PBEsol run on Ni₂SeS (P6̄m2) finished: B0 = 148 GPa
PET-OMAD-S (machine-learned potential) run on Hf₄S₇Se (R3m) finished: formation energy per atom = -1.56 eV/atom
PBEsol run on cubic Ag₃PO₄ finished: V/N = 13.4 Å³/atom [measured: volume = 13.68 Å³/atom (diffraction)]
HSE06@PBE run on GaAl₂SbAs₂ (I4̄m2) finished: calculated band gap = 1.45 eV
RPBE run on Cu finished: average DOS within approximately ±0.2 eV of the Fermi level = 0.311 states/eV per atom, mean magnitude of the group velocity on the Fermi surface = 10.79 10⁵ m/s, arithmetic mean of the Voigt and Reuss shear moduli = 46.50 GPa, Young's modulus E in the Hill approximation = 123.9 GPa, C11 = 155.3 GPa, C12 = 107.0 GPa [measured: shear modulus = 45 GPa (291 K), Young's modulus = 120 GPa (fcc), C11 = 171 GPa (single crystal, 298 K), C12 = 122.5 GPa (fcc)]
WC run on Nb₃V₃S₈ (Pm) (remark: doubtful: it includes the strain energy of another functional's geometry) finished: formation energy per atom = -1.24 eV/atom
PBEsol run on TiC (P6₃mc) finished: average DOS within approximately ±0.2 eV of the Fermi level = 0.126 states/eV per atom
PBEsol run on CaF2-type CrO₂ finished: formation energy per atom = -1.73 eV/atom [measured: CrO2 (P42/mnm): formation enthalpy = -590 kJ/mol (298 K)]
r2SCAN run on Ge₈S₃Se₂Te₃ (C2/m), at a pressure of 4.5 GPa finished: length of lattice vector a = 25.84 angstrom, b lattice parameter = 3.932 angstrom, cell parameter along the c axis = 6.741 angstrom, D_calc = 5.933 g/cm³, mean NN distance = 2.713 angstrom, shortest Te–neighbor distance in the first coordination shell = 2.851 angstrom
PBE run on Li4CoF7 (F-43m), +1.5% biaxial strain in the (001) plane finished: D_calc = 2.476 g/cm³
SevenNet-l3i5 (machine-learned potential) run on CoPtNi₂Al₄ (I4/mmm) (remark: without LO-TO splitting) finished: top zone-centre optical mode = 362 1/cm
PBE run on Dy₃FeGe₂ (Pnma) finished: length of lattice vector a = 11.55 angstrom, b lattice parameter = 4.145 angstrom, cell parameter along the c axis = 11.17 angstrom
PBEsol run on InAlSb₂ (P3m1) finished: V/N = 31.9 Å³/atom
HSE06@PBE run on LiPF₆ (R3̄) finished: calculated band gap = 10.44 eV
GFN1-xTB (tight binding) run on WMoS₂Se₂, atomically thin sheet, uniaxial strain εxx = +3.2%, x ∥ shortest lattice vector finished: E_strain = 8.403 meV/atom, uniaxial stress (tension positive) = 2.612 N/m
PET-OMAD-S (machine-learned potential) run on Ti₅Mo₂C₃N₄ (Imm2) (remark: without LO-TO splitting) finished: top zone-centre optical mode = 687 1/cm
MACE-MPA-0 (machine-learned potential) run on BaCa₂Bi₂ (Cmc2₁) finished: lowest zone-centre optic mode frequency (negative when imaginary) = 42.71 1/cm
LDA run on Pb₂TiMnO₆ (P4/mmm), ε_[110] = -2.4%, uniaxial finished: average DOS within approximately ±0.2 eV of the Fermi level = 0.151 states/eV per atom, spin polarisation in the vicinity of the Fermi level = 79.96 %, highest spin moment of any atom = 2.530 Bohr magnetons, E_strain = 5.830 meV/atom, uniaxial stress (tension positive) = -6.787 GPa
LAK run on ScNbO₄ (P4̄m2) finished: V/N = 10.9 Å³/atom
PET-OMat-S (machine-learned potential) run on Sn2HgSeTe2 (P3m1) finished: lowest zone-centre optic mode frequency (negative when imaginary) = 35.34 1/cm
PET-OMAD-S (machine-learned potential) run on TeSe (P4/mmm), -1.5% uniaxial strain along [110] finished: V/N = 26.1 Å³/atom
LDA run on CuGaBr₄ (C2/m), ε_[010] = +1%, uniaxial finished: E_strain = 0.421 meV/atom, uniaxial stress (tension positive) = 0.587 GPa
LDA run on Sn2GeSi (Pmm2) (remark: without LO-TO splitting) finished: top zone-centre optical mode = 343 1/cm
GLLB-SC run on MgHgZnS₃ (P3m1) finished: harmonic average of the effective mass of holes over crystal directions = 0.458 mₑ
PBEsol run on SrCl₂ (Pnnm) finished: formation energy per atom = -2.50 eV/atom [measured: SrCl2 (Fm-3m): formation enthalpy = -828 kJ/mol (standard enthalpy, from Born-Haber cycle data)]
MACE-MPA-0 (machine-learned potential) run on InCu₇O₄ (C2/m), +2.4% (001) biaxial strain finished: E_strain = 2.204 meV/atom, mean in-plane normal stress in the tension-positive convention = 1.013 GPa
PBEsol run on Ag₇In₅ (Imm2), ε_[100] = +1.6%, uniaxial finished: longest center-to-vertex distance in the Ag coordination polyhedron = 3.194 angstrom, mean transverse normal strain = -0.467 %
PBEsol run on NaLiTa₂O₆ (R3), ε_[11̄00] = +3%, uniaxial finished: E_strain = 5.660 meV/atom, uniaxial stress (tension positive) = 5.504 GPa
WC run on TaNbO5 (I4mm), at 6 GPa finished: CBM effective mass = 0.37 mₑ
PET-OMat-S (machine-learned potential) run on GaB₂Al₃P₆ (P31m) finished: formation energy per atom = -0.35 eV/atom
PBEsol+D3 run on InAl₃P₂As₂ (Pmm2) finished: harmonic average of the effective mass of holes over crystal directions = 0.247 mₑ
PBE run on Sb₂Se₂Te, atomically thin sheet, +1.5% in-plane uniaxial strain perpendicular to the shortest lattice vector (remark: doubtful) finished: harmonic average of the effective mass of holes over crystal directions = 0.752 mₑ